Simulation summary

Crystal & Symmetry & Case & Theory & Result & measured \\
\hline
BaAu2O4 & I41/a & - & r²SCAN+rVV10 & V/N 15 A^3/atom & volume = 15.14 Å³/atom (diffraction) \\
hexagonal Co$_3$Sn$_3$H & P$\bar{6}$m2, no. 187 & - & r2SCAN meta-GGA & ρ 8.49 g/cm3; cohesive energy 3.61 eV atom⁻¹; total density of states (TDOS) at E$_F$ 0.271 per eV per atom & - \\
Li4MoO5 & Cc & start: r²SCAN & GW (G0W0@r²SCAN) & theoretical energy band gap 4.5 eV & - \\
fluorite-type CoF$_2$ & - & - & HSE06 hybrid DFT & magnetic moment per atom 0.0 μB/atom & - \\
tetragonal ThPd$_2$Ge$_2$ & I4/mmm, no. 139 & - & DFT (PBEsol) & room-temperature resistivity 22 μΩ·cm & - \\
tetragonal Li$_2$TiNiAl$_4$ & P4/mmm, no. 123 & - & DFT (PBE) & formation energy -0.3 eV atom⁻¹ & - \\
tetragonal FeSn$_2$ & I4/mcm, no. 140 & - & r2SCAN meta-GGA & formation energy 0.1 eV atom⁻¹ & - \\
Ca3Hg2 & P4/mbm & - & r2SCAN meta-GGA & spin polarization of the current (negative for minority spin) 0.0 %; min. plasma freq. over all directions 3.80 eV; intraband plasma frequency maximised over crystal directions 4.41 eV; ρ × λ 16.8 10⁻¹⁶ Ω m²; minimum ρλ over the transport axes 14.7 10⁻¹⁶ Ω m²; highest ρλ among the transport axes 18.0 10⁻¹⁶ Ω m² & - \\
trigonal Hf$_2$HgB$_2$Te & P3m1, no. 156 & - & DFT-LDA & ρ 12.44 g/cm3; total density of states (TDOS) at E$_F$ 0.50 per eV per atom & - \\
Na5H(OH)4 & Cm & - & r2SCAN meta-GGA & magnetic moment per atom 0.0 μB/atom & - \\
orthorhombic BaLa$_2$O$_4$ & Pnma, no. 62 & temperature: 300 & Boltzmann equation in PET-MAD, on a structure that the potential relaxed and DFT didn't & relative coherence contribution to the lattice thermal conductivity at room temperature (BTE, machine-learned potential) 21 %; relative contribution of four-phonon processes to the scattering of heat-carrying modes at room temperature, from the Boltzmann transport equation with a machine-learned potential 11 %; Λ at κ$_{cum}$/κ$_L$ = 0.5 (MLP-based phonon BTE, 300 K) 10.4 nm & - \\
SiS2-type BeCl$_2$ & - & - & r²SCAN+rVV10 & highest Γ-point phonon frequency without LO–TO splitting 694 1/cm; Raman shift of the most intense peak 338 1/cm; differential Raman cross-section per unit volume of the most intense peak above 50 cm⁻¹ 68.5 10⁻⁹ per cm and steradian; Raman efficiency summed over all non-longitudinal modes above 50 cm⁻¹ 133.7 10⁻⁹ per cm and steradian; integrated intensity of the dominant Raman line normalised to the sum over all lines above 50 cm⁻¹ (LO lines excluded) 51 % & - \\
tetragonal Cs$_2$PdCl$_4$F & I4/mmm, no. 139 & - & r2SCAN meta-GGA & V/N 32 A^3/atom & - \\
tetragonal HfZnAl$_2$ & P4/mmm, no. 123 & - & r²SCAN, harmonic & lowest Γ-point optical phonon frequency (r2SCAN, negative if imaginary) 131 1/cm; r2SCAN wavenumber of the highest optical mode at Γ excluding the non-analytical term 332 1/cm; r2SCAN frequency of the softest cell-doubling mode (imaginary shown as negative) 101 1/cm; most negative vibrational frequency with the r2SCAN meta-GGA (0 if all frequencies are real) 0 1/cm; maximum phonon wavenumber at the r2SCAN level 360 1/cm; average phonon frequency ⟨ω⟩ calculated with r2SCAN 206 1/cm & - \\
monoclinic Cu$_2$SnTe$_3$ & Pm, no. 6 & - & rev-vdW-DF2 & V/N 26 A^3/atom & - \\
monoclinic Sr$_2$HgO$_2$Cl$_2$ & C2/m, no. 12 & - & r2SCAN meta-GGA & ion-clamped dielectric constant 3.33; lowest optical phonon frequency at Γ 39 1/cm; highest Γ-point phonon frequency including LO–TO splitting 652 1/cm; lowest polar phonon frequency 39 1/cm; birefringence in the static limit 2.88 & - \\
Cu3Au-type ScPt$_3$ & - & - & r2SCAN meta-GGA & ρ 16.63 g/cm3; signed distance to the hull of all other phases (positive above) -134 meV atom⁻¹; cohesive energy 6.39 eV atom⁻¹; total density of states (TDOS) at E$_F$ 0.73 per eV per atom & - \\
Cd3AsI3 & Pmm2 & - & r²SCAN+rVV10 & magnetic moment per atom 0.0 μB/atom & - \\
orthorhombic LiScC$_2$ & Immm, no. 71 & - & r2SCAN meta-GGA & formation energy -0.2 eV atom⁻¹ & - \\
Tl2SiF6 & P-3m1 & - & r²SCAN+rVV10 & bulk modulus B$_0$ 39 GPa & - \\
tetragonal BaB$_2$S$_4$ & P4/nbm, no. 125 & - & r²SCAN+rVV10 & ρ 3.23 g/cm3; signed distance to the hull of all other phases (positive above) 32 meV atom⁻¹; cohesive energy 5.01 eV atom⁻¹ & - \\
orthorhombic W$_2$ReOs$_4$BeB$_2$ & Cmc2$_1$, no. 36 & - & r2SCAN meta-GGA & magnetic moment per atom 0.0 μB/atom & - \\
tetragonal HfSb$_2$ & I4/mcm, no. 140 & - & linear response in PBEsol & λ$_{ep}$ 0.15 & - \\
orthorhombic LaB$_3$C$_3$ & Pmma, no. 51 & - & r2SCAN meta-GGA & V/N 12 A^3/atom & - \\